DFT results

When AuBr3 (space group R-3m) is calculated with HSE06 (remark: doubtful), the computed smallest direct gap is 0.275 eV.

When LaCu2Pt3 (space group Cmmm) is calculated with HSE06, the formation energy is -0.74 eV/atom.

When tetragonal LaVO$_4$ is calculated with MGGAC, the computed band gap is 3.78 eV. When LaVO4 (monoclinic monazite, P21/c) is measured, the band gap is 3.5 eV (powder).

When NbRuIrCo (space group Pmmm) is calculated with PBEsol, the formation energy is -0.33 eV/atom.